r²SCAN predicts that tetragonal Ti5Se4 (space group I4/m) has a bulk modulus B of 90 GPa.

rev-vdW-DF2 gives hexagonal MnS2 (space group P63mc) (-3.6% (0001) biaxial strain) a strain perpendicular to the (0001) plane of 4.924 %.

r²SCAN gives rhombohedral Tl4SnSe8 (space group R3m) (-2.25% strain along the [0001] axis, no transverse cell relaxation) a mean nearest-neighbour distance of 2.696 Å, a shortest bond length from Se to its first coordination sphere of 2.641 Å and a longest Se–X distance (X = first-shell neighbor) of 2.919 Å.

r²SCAN gives triclinic HfTi3CN2 (space group P1) (-0.8% axial strain in the [100] direction) a length of lattice vector a of 5.833 Å, a b of 5.945 Å, a c lattice constant of 6.101 Å, a crystallographic density Dx of 7.387 g/cc, a mean nearest-neighbour distance of 2.096 Å and a shortest bond length from C to its first coordination sphere of 2.081 Å.

r²SCAN predicts that orthorhombic NaS (space group Cmce) (remark: doubtful: it relaxed to a cell whose proportions differ from the given one's by over 8%) has an average volume per atom of 22.2 Å³/atom. Measurements on NaS (R-3m) find a volume of 26.23 Å³/atom (diffraction).

evGW0@r2SCAN gives tetragonal Pb2ZrSnO6 (space group P4/mmm) a computed bandgap energy of 2.92 eV.

sX-LDA gives tetragonal FeO4 (space group I-42m) an average volume per atom of 12.2 Å³/atom.

rVV10 predicts that triclinic C5H6N2O4 (space group P-1) (under 6 GPa) has an average volume per atom of 7.7 Å³/atom. In the lab, C5H6N2O4 (P-1) at ambient pressure shows a volume of 9.88 Å³/atom (293 K, diffraction).

PBEsol predicts that tetragonal Pb2AgCuS2F2 (space group P-4m2) has an average volume per atom of 17.5 Å³/atom.

MACE-MPA-0 (machine-learned potential) gives tetragonal V7Rh (space group I4/mmm) (-2% (001) biaxial strain) an average volume per atom of 13.2 Å³/atom.

HSE06 predicts that triclinic Sn4SiCGe4 (space group P1) has a computed bandgap energy of 0.43 eV.

PBEsol predicts that D019 Ti3Sn (space group P63/mmc) (-2% biaxial strain in the (0001) plane) has an average volume per atom of 16.9 Å³/atom.

r2SCAN+rVV10 gives triclinic MgAg2GeSe4 (space group P1) (remark: doubtful: it includes the strain energy of another functional's geometry) an E − E(I-4 ordering) of 20.10 meV atom⁻¹.

PBEsol+DMFT gives monoclinic Ca2RuCu3O6 (space group C2/m) a long-time d-shell moment in the paramagnet (maximum over sites) of 2.503 Bohr magnetons and a max. d-shell μ_inst of 2.784 Bohr magnetons.

PBEsol gives ScAuPd (space group P4/mmm) a frequency of the lowest Γ-point optical mode (negative values denote imaginary frequencies) of 70.56 cm-1.

LDA gives triclinic NbPtAg3Pd (space group P1) (remark: doubtful: it includes the strain energy of another functional's geometry) a formation energy from the elements of -0.08 eV atom⁻¹.